compound	symmetry	case	method	result	experiment
Ba2PbSiSe6	C2	-	HSEsol	mean atomic volume 30.2 Å3/atom	-
AgKRbSb	Ama2	-	DFT (PBEsol)	compression modulus 18 GPa	-
Hf₄Si₄TaTi	P4/m	-	DFT (r2SCAN)	near-Fermi-level density of states (DOS, window half-width ≈ 0.4 eV) 0.567 states/eV per atom; highest phonon frequency at q = 0 for the cell used in the calculation 446.0 cm-1	-
Al₄AsBiSb₂	R3m	-	PET-OMAD-S (machine-learned potential)	isotropic shear modulus μ (Hill approximation) 26.95 GPa; Young's modulus (Voigt–Reuss–Hill average) 68.75 GPa; c11 89.87 GPa; c12 31.68 GPa; c13 29.06 GPa; c33 99.70 GPa	-
AlIn₂P₂Sb	Cm	fixed In₂AlP₂As cell	hybrid DFT (HSE06)	computed smallest direct gap 1.178 eV	-
Hg3ZnS2Te2	Pmm2	-	rSCAN	computed band-gap energy 0.00 eV	-
Hf₂PtSSe₃Te₂	Cm	+3% biaxial strain in (001), no Poisson relaxation	rVV10	lowest q = 0 optical phonon frequency ν_opt (minus sign if imaginary) 41.35 cm-1	-
As₂CaNi₂	P3̄m1	-	AM05	computed band-gap energy 0.00 eV	As2CaNi2 (I4/mmm): band gap 0 eV (a metal, no gap)